{"compound": "gallium ferrite", "space_group": "R32, rhombohedral", "method": "r2SCAN meta-GGA", "remark": "not the ground state", "largest spin moment on one atom [μB]": 3.901, "measured": "FeGaO3 (Pna21): ordered moment = 3.9 μB (for Fe, Fe1 site)"}
{"compound": "ordered Zr₀.₅Hf₀.₅O₂", "space_group": "I-4m2, tetragonal", "system": "biaxial ε∥ = -1.5%, (001) plane", "method": "GW (G0W0 from PBE)", "calculated smallest direct gap [eV]": 6.324}
{"compound": "HfTaSi₈C₁₀", "space_group": "Cm, monoclinic", "method": "GFN1-xTB (tight binding)", "volume [Å³/atom]": 12.0}
{"compound": "GeBiSbTe₄", "system": "sheet", "method": "HSE06@PBE", "remark": "doubtful", "electron affinity [eV]": 3.98}
{"compound": "WReS2Te2", "space_group": "P-6m2", "method": "rev-vdW-DF2", "density of states within about 0.2 eV of the Fermi level [states/eV per atom]": 0.323}
{"compound": "β-tin selenide", "space_group": "Cmcm, orthorhombic", "method": "rev-vdW-DF2", "volume [Å³/atom]": 26.8, "measured": "SnSe (Fm-3m): volume = 27.27 Å³/atom (diffraction)"}
{"compound": "In₄O₄SSe", "space_group": "Pmmm, orthorhombic", "system": "biaxial ε∥ = -1%, (001) plane", "method": "DFT (PBE)", "remark": "doubtful", "density of states within about 0.2 eV of the Fermi level [states/eV per atom]": 0.024}
{"compound": "RbBiS₂", "space_group": "R-3m, rhombohedral", "method": "DFT (PBEsol)", "mean electron mass [m_e]": 0.23}
{"compound": "Ta4AlTe8", "space_group": "F-43m", "method": "SevenNet-l3i5 (machine-learned potential)", "bulk modulus [GPa]": 59}
{"compound": "orthorhombic platinum silicide", "method": "DFT (PBE)", "longest distance from Si to its first shell of neighbours [Å]": 2.890}
{"compound": "MgGeHf₂O₆", "space_group": "R3, rhombohedral", "method": "rev-vdW-DF2", "density [g/cm³]": 7.417, "mean distance to the nearest neighbour [Å]": 2.069, "lattice constant a [Å]": 5.442, "lattice constant c [Å]": 14.40, "mean distance from the Hf site to its 6 nearest neighbours [Å]": 2.099}
{"compound": "cubic silver tantalate", "method": "DFT (PBE)", "hole mass (harmonic mean over directions) [m_e]": 1.639}
{"compound": "YGaN₂", "space_group": "P3m1, trigonal", "system": "biaxial ε∥ = +2.4%, (0001) plane", "method": "DFT (PBEsol)", "remark": "doubtful", "mean electronic relative permittivity": 7.887}
{"compound": "ordered Hf₂Al₀.₅Ga₀.₅", "space_group": "P4/mcc, tetragonal", "method": "DFT (PBEsol)", "energy of formation [eV/atom]": -0.35}
{"compound": "tetragonal perovskite lead titanate", "system": "biaxial ε∥ = +1.2%, (100) plane", "method": "revPBE", "energy relative to the unstrained cell [meV/atom]": 1.290, "mean in-plane stress, positive in tension [GPa]": 1.180}
{"compound": "NiCo₂As₂Cl₂", "space_group": "Cm, monoclinic", "method": "DFT (PBE)", "energy of formation [eV/atom]": -0.09}
{"compound": "SbVSe4", "space_group": "P-6m2", "method": "PBE+D3(BJ)", "volume [Å³/atom]": 22.3}
{"compound": "PdPtSbP", "space_group": "P3m1, trigonal", "method": "DFT (PBEsol)", "density [g/cm³]": 10.45, "mean distance to the nearest neighbour [Å]": 2.580, "lattice constant a [Å]": 3.838, "lattice constant c [Å]": 5.660, "mean distance from the P site to its 6 nearest neighbours [Å]": 2.587}
{"compound": "α-sodium disulfide", "space_group": "P-62m, hexagonal", "system": "+3% strain along the [11-20] axis, no transverse cell relaxation", "method": "DFT (PBE)", "hole mass (harmonic mean over directions) [m_e]": 1.027}
{"compound": "rhombohedral barium titanate", "space_group": "R3m, rhombohedral", "method": "GLLB-SC", "hole mass (harmonic mean over directions) [m_e]": 1.928}
{"compound": "SrMn2P2", "space_group": "P-3m1", "method": "WC", "density of states within about 0.2 eV of the Fermi level [states/eV per atom]": 0.684, "spin polarisation near the Fermi level [%]": 14.93, "largest spin moment on one atom [μB]": 1.749}
{"compound": "SnPb2SiGe4", "space_group": "Amm2", "system": "+1.5% biaxial strain in the (010) plane", "method": "DFT (PBEsol)", "calculated band gap [eV]": 0.00}
{"compound": "FeCo2NiB4", "space_group": "Pm", "system": "-3% biaxial strain in the (100) plane", "method": "revPBE", "density of states within about 0.2 eV of the Fermi level [states/eV per atom]": 0.286, "spin polarisation near the Fermi level [%]": -20.18, "largest spin moment on one atom [μB]": 0.460}
{"compound": "Al₃As₂Sb", "space_group": "P3m1, trigonal", "system": "uniaxial strain ε = -0.75% along [0001]", "method": "DFT (PBEsol)", "mean transverse strain [%]": 0.168}
{"compound": "Re", "space_group": "Fm-3m", "method": "DFT (PBE)", "bulk modulus [GPa]": 364, "measured": "Re (hcp, P63/mmc): bulk modulus = 365 GPa"}
{"compound": "sodium niobate", "space_group": "R3m, rhombohedral", "system": "biaxial ε∥ = +2.4%, (0001) plane", "method": "r2SCAN meta-GGA", "volume [Å³/atom]": 12.8, "measured": "unstrained NaNbO3 (Pbcm): volume = 11.88 Å³/atom (diffraction)"}
{"compound": "Sr₂InMnGe₂", "space_group": "Pnma, orthorhombic", "method": "DFT (PBE)", "largest spin moment on one atom [μB]": 3.480}
{"compound": "SbGaPAs", "space_group": "R3m, rhombohedral", "method": "PET-MAD-S 1.6 (machine-learned potential)", "energy of formation [eV/atom]": -0.06}
{"compound": "Fe₂Pd", "space_group": "P-6m2, hexagonal", "method": "EAM (force field)", "elastic constant C44 [GPa]": 36.09, "Poisson's ratio (Hill average)": 0.358, "longitudinal speed of sound in a polycrystal [km/s]": 4.566, "transverse speed of sound in a polycrystal [km/s]": 2.148, "elastic Debye temperature [K]": 306.8}
{"compound": "Cs₂TlBiBr₆", "space_group": "Fm-3m, cubic", "system": "biaxial ε∥ = -0.75%, (001) plane", "method": "DFT (PBE)", "calculated smallest direct gap [eV]": 1.595}
{"compound": "BiAlO3", "space_group": "I4/mcm", "method": "SevenNet-0+D3(BJ) (machine-learned potential)", "energy of formation [eV/atom]": -2.21}
{"compound": "lead telluride", "system": "sheet", "method": "DFT (PBEsol)", "calculated band gap [eV]": 0.66}